Computed values

| formula | symmetry | case | method | average volume per atom [Å3/atom] | experimental value |
|---|---|---|---|---|---|
| TaAs | I4_1md | biaxially strained by +0.5% in the (001) plane | MACE-MPA-0 (machine-learned potential) | 17.6 | - |
| CoS | P63/mmc | at 2 GPa | PET-OMat-S (machine-learned potential) | 12.4 | CoS (P63/mmc) at ambient pressure: volume = 12.66 Å³/atom (diffraction) |